DFT results

[LAK] ScCrO4 (Cmcm): theoretical bandgap = 0.0 eV
[GGA-PBEsol] ordered Hg0.5Zn0.5Se (Cm), +1.5% uniaxial strain along [11-20] (remark: doubtful: it relaxed to a cell whose proportions differ from the given one's by over 8%): theoretical bandgap = 0.0 eV
[rVV10] C12H12N2Te2 (P-1), at 3 GPa (remark: doubtful: the cell isn't fully relaxed): theoretical bandgap = 1.0 eV
[HSE] Ga3BP4 (P-4m2), P-4m2 order: theoretical bandgap = 1.4 eV
[r²SCAN] InSb3Se2Te4 (Imm2): theoretical bandgap = 0.0 eV
[HSE] MgCdZnSe3 (P63mc), at 6 GPa: theoretical bandgap = 2.4 eV
[GW (G0W0@r2SCAN)] RuGa2 (Fddd), +1% biaxial strain in the (001) plane, other dimensions held: theoretical bandgap = 0.9 eV [experimental value: unstrained RuGa2 (Fddd): optical gap 0.85 eV (298 K)]
[r²SCAN] Mg2Pb3Se3S2 (Imm2), -1.5% uniaxial strain along [100]: theoretical bandgap = 0.9 eV
[M11-L] Ca4TeSF4 (Cmmm), +2.4% uniaxial strain along [010], other dimensions held: theoretical bandgap = 2.9 eV
[DFT-LDA] Y3Ni4Pb4 (Immm), on the lattice of Y3Ni4Ge4: theoretical bandgap = 0.0 eV
[GGA-PBEsol] In6GaBi (P4/mmm), +3% biaxial strain in the (100) plane, other dimensions held: theoretical bandgap = 0.0 eV
[revTPSS] PdNi7Si8 (Cm): theoretical bandgap = 0.0 eV
[SOGGA11-X] In5GaP4Sb2 (Pmm2): theoretical bandgap = 2.2 eV
[HSE] Pb2Hg2STe3 (P3m1): theoretical bandgap = 0.4 eV
[HSE] Zn4AlGaO7 (P63/mmc): theoretical bandgap = 3.0 eV
[HSE] NaAs3O4Br2 (Amm2), on the lattice of NaSb3O4Br2: theoretical bandgap = 1.5 eV
[SCAN] LaYSi2O7 (C2), C2 order with 100% unlike pairs: theoretical bandgap = 5.3 eV
[r²SCAN] B4NP2Sb (P3m1): theoretical bandgap = 0.0 eV
[HSE] Rh5Al3 (Cmmm), on the lattice of Pd5Al3: theoretical bandgap = 0.0 eV
[B3LYP] Sn3O4 (P21/c), -1.5% uniaxial strain along [001]: theoretical bandgap = 3.1 eV [experimental value: Sn3O4 (P21/c): band gap 2.46 eV (powder, nanostructure, UV-vis diffuse reflectance)]
[GGA-PBEsol] MgSnS2 (Pmmm): theoretical bandgap = 0.0 eV
[GGA-PBEsol] ZrNbMo2Cr4C4 (I4mm), at 2.5 GPa: theoretical bandgap = 0.0 eV
[GGA-PBEsol] Hf2NbSi2Ge (Cmmm): theoretical bandgap = 0.0 eV
[B3PW91] C4H9N5 (C2/c): theoretical bandgap = 7.3 eV